First-principles data

cubic rubidium selenide by r2SCAN => cell volume per atom 43.5 Å³/atom [expt.: volume = 42.97 Å³/atom (diffraction)]
ordered Zr₀.₇₅Ti₀.₂₅O₂ (I-42m), under biaxial strain of -1% in the (110) plane by PBEsol => unit-cell parameter a 5.036 Å, unit-cell parameter c 10.28 Å, mass density 5.729 g/cm^3, average nearest-neighbour interatomic distance 1.978 Å, d_min(O–first shell) 1.845 Å, longest O–X distance (X = first-shell neighbor) 2.198 Å
simple cubic bismuth (Pm-3m) by r²SCAN+rVV10 => electronic density of states near the Fermi level (within about 0.2 eV) 0.507 states/eV per atom, mean Fermi velocity ⟨v_F⟩ 18.02 10⁵ m/s
chalcopyrite zinc germanium arsenide by rSCAN (remark: doubtful: it includes the strain energy of another functional's geometry) => ΔE_f -0.23 eV/atom [expt.: formation enthalpy = -73.2 kJ/mol]
V₄AlC₃ MAX phase by MACE-MPA-0 (machine-learned potential) => cell volume per atom 10.4 Å³/atom
InGa3TeSe3 (P3m1), +1.5% biaxial strain in the (0001) plane by PBE+D3(BJ) => cell volume per atom 27.6 Å³/atom
In2BSbAs2 (Imm2), -2.25% biaxial strain in the (001) plane by GLLB-SC => theoretical direct band gap 0.374 eV
ZrSn₂GeSi₂N₈ (Pm) by r2SCAN => theoretical E_g 1.76 eV
CdZnF4, sheet by PBEsol+D3(BJ) => average in-plane Young's modulus of the sheet 46.13 N/m
ordered SiS₀.₂₅Se₁.₇₅ (C2) by SevenNet-l3i5 (machine-learned potential) => incompressibility 18 GPa
YInN2 (Pmmn) by PET-OMAD-S (machine-learned potential) => cell volume per atom 13.4 Å³/atom
Sc3InN4 (R-3m), at 5 GPa by PBEsol => cell volume per atom 11.3 Å³/atom
ThCr2Si2-type BaNi₂As₂, uniaxially strained by +2.4% along [110] by MACE-MPA-0 (machine-learned potential) => cell volume per atom 20.3 Å³/atom
Cs₂Y₂S₃O (Pm) by PBEsol => theoretical E_g 1.82 eV
NbMo3Se8 (Pmm2) by r2SCAN => electronic density of states near the Fermi level (within about 0.4 eV) 0.257 states/eV per atom
WVS4 (P-6m2) by PBE+D3(BJ) => electronic density of states near the Fermi level (within about 0.2 eV) 0.312 states/eV per atom, spin polarization near the Fermi level -36.21 %, highest spin magnetic moment among all atomic sites 0.678 μ_B